First-principles data

Within DFT (LDA), Ti₃GaC₂ MAX phase is found to have a bulk modulus B of 184 GPa.
Na3AuO [Pm-3m] was studied in DFT-r2SCAN, where its bulk modulus B equals 36 GPa.
orthorhombic calcium manganite was studied in DFT-r2SCAN, where its bulk modulus B equals 199 GPa. When it is measured, the bulk modulus is 195 GPa (orthorhombic perovskite, 300 K, synchrotron powder XRD in diamond anvil cell).
Within DFT-r2SCAN, tetragonal Sc₃MgRu₂ [P4/mmm] is found to have a bulk modulus B of 85 GPa.